Compound, Symmetry, Case, Method, Remark, Result, experiment
Cu₂InGaS₄, I4̄2m, at 4.5 GPa, HSE06, -, calculated E_g (direct) 1.697 eV; directionally averaged hole effective mass (harmonic mean) 0.431 mₑ, -
NbTi₂SiC₄, P3m1, -, SCAN, doubtful: it includes the strain energy of another functional's geometry, E_f -0.19 eV per atom, -
Ag2ZnSc2S5, Cm, -, PBEsol, -, E_f -1.03 eV per atom, -
ZrHf₂S, Cmcm, -, r2SCAN+SOC, -, DOS within ~0.2 eV of E_F 0.509 states/eV per atom, -
Mo₄ZrN₄, I4/m, -, PET-OMat-S (machine-learned potential), without LO-TO splitting, maximum zone-center phonon frequency (no LO-TO splitting) 573 cm-1, -
CsCl-type RhGa, -, -, PBEsol, -, average volume per atom 13.4 Å^3/atom, volume 13.55 Å³/atom (diffraction)
B₅AlP₅As, P3m1, -, HSE06, -, calculated E_g (direct) 2.006 eV, -
Bi₂As₂Se₃Te₃, R3m, -, r2SCAN+rVV10, -, E_f -0.16 eV per atom, -
scheelite-type scandium vanadate, -, -1.6% strain applied along the [110] axis, HSE06, -, calculated E_g (direct) 3.960 eV; strain energy E_s 1.068 meV/atom; axial stress under uniaxial loading (tensile positive) -1.839 GPa, "unstrained ScVO4 (I41/amd): optical gap 3.49 eV (77 K, lowest band of the luminescence excitation spectrum)"
HfSiO4, F-43m, -1.2% uniaxial strain along [110], HSE06, -, calculated E_g (direct) 6.265 eV, -
zinc germanate (Zn₂GeO₄), R3̄, -, r2SCAN, -, average volume per atom 13.3 Å^3/atom, volume 13.41 Å³/atom (diffraction)
PbSiOSe2, P212121, -, PBEsol, -, E_f -1.14 eV per atom, -
BaAuAg, C2/m, "-2.25% uniaxial strain along [100], other dimensions held", vdW-DF-C09, -, DOS within ~0.2 eV of E_F 0.400 states/eV per atom, -
Y4SnAsS2, P2/m, -, r2SCAN, -, "ρ_calc 5.219 g/cm³; average nearest-neighbor distance ⟨d_NN⟩ 2.873 Å; a 7.081 Å; unit cell dimension b 4.099 Å; lattice parameter c 7.137 Å; ∠(a, c) of the conventional cell 109.6 degrees", -
HfMo₃S₆Te₂, P3m1, -, HSE06+D3(BJ), -, calculated band gap 0.00 eV, -
ZnAl₄As₄Te, R3m, -, vdW-DF, doubtful, conduction-band effective mass 0.37 mₑ, -
B₃Sb₂As, P3m1, -, evGW0@PBEsol, -, calculated band gap 1.27 eV, -
VPd₆In, P4/mmm, at 5 GPa, r2SCAN+D3(BJ), -, average volume per atom 14.6 Å^3/atom, -
Zn2GaMg, Pmma, -2% uniaxial strain along [001], r2SCAN, -, a 4.064 Å; unit cell dimension b 4.049 Å; lattice parameter c 7.910 Å; ρ_calc 5.734 g/cm³; average nearest-neighbor distance ⟨d_NN⟩ 2.721 Å; shortest Mg nearest-neighbour distance 2.814 Å, -
In₂Ga₂N₃As, Pm, -, r2SCAN, -, E_f -0.04 eV per atom, -
ScCa2TaO6, Fm-3m, on the lattice of ScPb2TaO6, DD-r2SCANH, -, calculated band gap 5.43 eV, -
Sc₄Ag₂AuAl, R3̄m, -, LDA, -, DOS within ~0.2 eV of E_F 0.847 states/eV per atom, -
Zn2Mg2SSe3, P3m1, -, r2SCAN, -, E_f -1.19 eV per atom, -
rhombohedral LaCuO₃, -, -1% strain applied along the [0001] axis, PBEsol+DMFT, -, maximum long-time d-shell magnetic moment in the paramagnetic phase 0.109 μ_B; max. instantaneous d moment 0.941 μ_B; ratio of the quasiparticle effective mass to the band mass 1.318, -
AuNi₂IO₆, R3, -, PET-OMat-S (machine-learned potential), -, average volume per atom 12.1 Å^3/atom, -
NbMoSe₄, Amm2, -, PET-OMAD-S (machine-learned potential), doubtful: it includes the strain energy of another functional's geometry, configurational energy (Pmmn ordering taken as zero) 19.30 meV/atom, -
MgHgSn₂O₆, R3, -, HSE06, -, conduction-band effective mass 0.25 mₑ, -
Nb6CoPt, Pm-3, -, mTASK, -, magnetization M 0.12 Bohr magnetons per atom, -
RhSnTe, P2₁/c, -1.5% (010) biaxial strain, r2SCAN, -, average volume per atom 22.1 Å^3/atom, -
In₄HgTe₃, Fmmm, -, r2SCAN, -, average volume per atom 30.2 Å^3/atom, -
HfPdNi₂Si₄, Pm, -2.4% strain applied along the [001] axis, r2SCAN, doubtful: it relaxed to a cell whose proportions differ from the given one's by over 8%, average volume per atom 13.7 Å^3/atom, -
ScSiO, R3̄m, -, r2SCAN, -, lowest photon energy hν with α ≥ 10 μm⁻¹ 1.601 eV; 589 nm reflectivity 35.40 %; RI at 589 nm 3.670; imaginary refractive index (589 nm) 0.957; RI at 193 nm 1.819; imaginary refractive index (193 nm) 1.842, -